[DFT (LDA)] PtHfSSe3 (Pm): volume per atom = 20.6 Å³/atom
[DFT-PBE] SnGe (F-43m): volume per atom = 30.1 Å³/atom
[PET-OMat-S (machine-learned potential)] Nb2SrLi2O7 (Cmcm), -1.5% biaxial strain in the (001) plane: volume per atom = 12.0 Å³/atom; vs measured: unstrained Nb2SrLi2O7 (Cmcm): volume 11.74 Å³/atom (diffraction)
[PET-MAD-S 1.6+D3(BJ) (machine-learned potential)] BiSbS3 (Cm): volume per atom = 25.0 Å³/atom
[DFT-PBEsol] NbTaO5 (Pm), -0.75% biaxial strain in the (001) plane: volume per atom = 13.6 Å³/atom
[DFT-PBE] Zr4Hf3Ge (Pmm2): volume per atom = 22.0 Å³/atom
[MACE-MPA-0 (machine-learned potential)] Sn3As2 (Pn-3m): volume per atom = 30.8 Å³/atom
[rigid-ion Morse (force field)] SnSi2O6 (C2): volume per atom = 14.8 Å³/atom
[DFT-r2SCAN] ZrSe (P63/mmc): volume per atom = 20.0 Å³/atom
[DFT-r2SCAN] Pb2Pd (I4/mcm): volume per atom = 23.7 Å³/atom; vs measured: volume 22.95 Å³/atom (diffraction)
[PET-OMAD-S (machine-learned potential)] wurtzite ZnO, at 10 GPa: volume per atom = 11.1 Å³/atom; vs measured: ZnO (P63mc) at ambient pressure: volume 11.90 Å³/atom (293 K, diffraction)
[PET-MAD-S 1.6 (machine-learned potential)] HfTiSi2O8 (Pm): volume per atom = 9.6 Å³/atom